orthorhombic perovskite potassium niobate / SevenNet-0 (machine-learned potential) / V/N 13.7 Å³ per atom; vs lab value: volume = 12.94 Å³/atom (diffraction)
BrCsF₂ [R3̄m], biaxially strained by -0.75% in the (0001) plane / MACE-MPA-0 (machine-learned potential) / V/N 24.8 Å³ per atom
Hg₃S₃TeZn [R3m] / PBEsol+U / V/N 25.7 Å³ per atom
Bi₂Cl₂STe [P3m1] / r2SCAN+D3(BJ) / V/N 30.6 Å³ per atom
AlO₄ScZn [Imma] / GGA-PBEsol / V/N 10.6 Å³ per atom
Ag₂HgSbTe₄ [I4̄2m] / HSE / V/N 34.9 Å³ per atom
Heusler Co₂MnSi [Fm3̄m], biaxially strained by -1% in the (001) plane / PET-OMat-S (machine-learned potential) / V/N 11.1 Å³ per atom; vs lab value: unstrained Co2MnSi (Fm-3m): volume = 11.09 Å³/atom (diffraction)
ordered Hf₀.₅Zr₀.₅O₂ [P4̄m2] / DFT-LDA / V/N 10.7 Å³ per atom
Pb2SnSSe2 [P-3m1] / r²SCAN / V/N 27.8 Å³ per atom
AlPt [P4/nmm] / OFR2 / V/N 14.7 Å³ per atom
Au₂Cs₃KP₂ [Pm] / r²SCAN / V/N 33.7 Å³ per atom
ordered W₂Si₀.₂₅Ge₀.₇₅ [P422] / r2SCAN+SOC / V/N 15.0 Å³ per atom